DFT results

[PBE+D3(BJ)] AuSbS2 (P4mm), sheet, 3 layers: computed band gap = 0.0 eV
[rev-vdW-DF2] Ge4S2SeTe (#8), atomically thin sheet, layer count 1: computed band gap = 1.0 eV
[DFT (PBE)] (10-10)-oriented AlIn2P3 surface (#164), 13.0 Å thick film: computed band gap = 0.0 eV
[PBE+D3(BJ)] Zr3Se2S4 (#2), atomically thin sheet, 2 monolayers: computed band gap = 0.7 eV
[DFT (PBEsol)] (001)-oriented cubic CoSe2 surface (#205), 8.8 Å thick film: computed band gap = 0.0 eV; vs lab value: bulk CoSe2 (Pa-3): band gap 0 eV (a metal, no gap)
[DFT (PBEsol)] (11-20)-oriented HgMnTe2 surface (#160), 4.5 Å thick film (remark: not the ground state; doubtful: the gap is so narrow that the bands may be crossed or inverted): computed band gap = 0.1 eV
[PBE0@PBE] NbYLa2O7 (#40): computed band gap = 5.6 eV
[WC] InScN2 (#141): computed band gap = 1.6 eV
[PBE+D3] 4H-SnS2: computed band gap = 1.0 eV; vs lab value: band gap 2.22 eV (4-layer polytype, optical absorption)
[HSE06@PBE] In3AlGaP5 (Cm), (010) surface, 4.0 Å film: computed band gap = 2.5 eV
[DFT (PBE)] Ni5Fe3B4 (#6): computed band gap = 0.0 eV
[DFT (PBEsol)] (11-20)-oriented CuCoTi2Sb2 surface (#160), 4.2 Å thick film: computed band gap = 0.0 eV
[DFT (PBE)] (10-10)-oriented L11 CuPt surface, 3.9 Å thick film: computed band gap = 0.0 eV
[DFT-LDA] moganite (SiO2): computed band gap = 7.1 eV; vs lab value: SiO2 (amorphous, fused silica): band gap 9.0 eV (298 K)
[HSE06@PBE] W2S3Se (#6), atomically thin sheet, layer count 1: computed band gap = 2.4 eV
[DFT-LDA] (010)-oriented Ni2GeSi surface (#11), 5.1 Å thick film: computed band gap = 0.0 eV
[BLYP] AlGaO3 (#148): computed band gap = 4.1 eV; vs lab value: AlGaO3 (alloy, R-3c): band gap 6.45 eV (film, XPS energy-loss onset)
[DFT-LDA] α-PbO2-type SnO2 (Pbcn), (001) surface, 5.2 Å film: computed band gap = 1.0 eV; vs lab value: SnO2 (Pbcn): band gap 3.74 eV (film, optical transmission)
[r2SCAN0] InScYN3 (#10): computed band gap = 3.2 eV
[HSE06@PBE] (100)-oriented GaIn2P2As surface (#44), 6.2 Å thick film: computed band gap = 1.2 eV
[DFT (PBE)] Sn3GeO8 (I-42m): computed band gap = 1.1 eV
[DFT (PBEsol)] (010)-oriented NiPtTi2Si2 surface (#11), 5.6 Å thick film: computed band gap = 0.0 eV
[DFT (PBE)] (001)-oriented baddeleyite-type NbNO surface (#14), 5.1 Å thick film: computed band gap = 1.6 eV; vs lab value: NbNO (P21/c): optical gap 2.1 eV (at an unstated temperature, on a film)
[HSE03] Tl2HF, atomically thin sheet: computed band gap = 1.9 eV
[r2SCAN+rVV10] (10-10)-oriented In6P3SbAs2 surface (#157), 19.2 Å thick film: computed band gap = 0.9 eV
[r2SCAN meta-GGA] WMoGe2Si2 (P4mm), (110) surface, 9.3 Å film: computed band gap = 0.0 eV
[DFT (PBEsol)] Sn2Pb2Ga (#13): computed band gap = 0.0 eV
[DFT (PBEsol)] (0001)-oriented beta-Ge3N4 surface (#176), 7.7 Å thick film: computed band gap = 0.8 eV
[PBE0@PBE] CdPbO2 (P4mm): computed band gap = 3.1 eV
[HSE06 hybrid DFT] (001)-oriented HfAgRbTe3 surface (#11), 10.0 Å thick film: computed band gap = 1.5 eV
[HSE06 hybrid DFT] TiSiN2O (Cc), (010) surface, 5.8 Å film: computed band gap = 3.1 eV
[DFT (PBEsol)] Co2PtSi6 (P-3m1), (10-10) surface, 13.2 Å film: computed band gap = 0.0 eV